First-principles data

[DFT-PBEsol] SrCaAu2Bi2 (space group P3m1, #156), periodic 1/1 multilayer: theoretical band gap = 0.00 eV
[PET-OMat-S (machine-learned potential)] rock-salt YN: volume = 14.7 Å³ per atom; vs measured: volume 14.50 Å³/atom (diffraction)
[DFT (r2SCAN)] MnMoIr6 (space group P-3m1, #164), periodic 2/2 multilayer: magnetic moment = 0.38 μB per atom
[DFT (r2SCAN)] Ca2Al2Ga2SnGe (space group Cmm2, #35), periodic 2/2 multilayer: formation energy = -0.22 eV per atom
[MS1] SiS2, sheet, two layers, turned 180°, S over S: electron affinity = 4.73 eV
[SevenNet-0 (machine-learned potential)] TaCoCu2 (space group Pmmn, #59) (remark: doubtful: it relaxed to a cell whose proportions differ from the given one's by over 8%): volume = 12.7 Å³ per atom
[DFT-PBEsol] Sc3TiNiPt (space group Pmma, #51), periodic 2/2 multilayer: volume = 17.4 Å³ per atom
[SCAN] La4GeSi3 (space group Pmm2, #25): density of states within about 0.4 eV of the Fermi level = 0.755 states/eV per atom
[DFT (LDA)] ScTlCu2O4 (space group P-3m1, #164), periodic 1/1 multilayer: density of states within about 0.4 eV of the Fermi level = 0.506 states/eV per atom
[DFT (r2SCAN)] Fe3Pt4Ni (space group I4/mmm, #139): volume = 13.7 Å³ per atom
[PET-OMat-S (machine-learned potential)] WMoRuRh (space group P4mm), 1 + 1 superlattice: bulk modulus = 269 GPa
[rVV10] CoSe, two-dimensional crystal, 2L, θ = 180°, Se atop Se: density of states within about 0.2 eV of the Fermi level = 1.102 states/eV per atom, binding energy of the two layers = 0.384 J/m²